Computed values

Crystal	Symmetry	System	Method	Remark	E_f [eV atom⁻¹]	measured
Ca3AsNbO7	I4mm	-	PBE+D3(BJ)	-	-2.53	-
Al3 As1 In2 P4	R3m, #160	-	PBEsol	-	-0.39	-
MnZnPI	Cm	-	BLYP	doubtful: it includes the strain energy of another functional's geometry	-0.22	-
LaRu3GeSi	P6/mmm	-	PBE	doubtful: it includes the strain energy of another functional's geometry	-0.51	-
T′-Sm2CuO4	I4/mmm	-	PBEsol	-	-2.52	-
Hf1 O6 Sn1 Sr2	P4/mbm, #127	-	MS2	doubtful: it includes the strain energy of another functional's geometry	-3.02	-
Al3 Ru2	I4/mmm, #139	-	PET-MAD-S 1.6 (machine-learned potential)	-	-0.76	-
Si1 Zr1	Cmmm, #65	-	LAK	doubtful: it includes the strain energy of another functional's geometry	-0.41	Si1 Zr1 (FeB type, Pnma): formation enthalpy = -37 kcal/mol (298 K)
Cu1 O2 Sn1	Pm, #6	-	MACE-MPA-0 (machine-learned potential)	doubtful: it includes the strain energy of another functional's geometry	-0.91	-
CoTiSbO6	P42nm	-	PBE+U	-	-2.22	-
Pb2TiSnO6	P4/mmm	-	r²SCAN	-	-2.07	-
Al16 Co2 Ni1 Y4	P4/mmm, #123	-	PBE	-	-0.49	-
argutite (GeO₂)	-	TiO2 (rutile) type input geometry	PBE+D3(BJ)	doubtful: it includes the strain energy of another functional's geometry	-1.69	formation enthalpy = -580.1 kJ/mol, or -2.004 eV/atom (298.15 K)
O6 Pb2 Ru1 Ti1	I4/m, #87	-	PBE	-	-1.61	-
Pb3HfTi2O9	P4mm	-	LDA	doubtful: it includes the strain energy of another functional's geometry	-2.67	-
Mo1 S2 Te2 W1	P3m1, #156	-	LAK	doubtful: it includes the strain energy of another functional's geometry	-0.44	-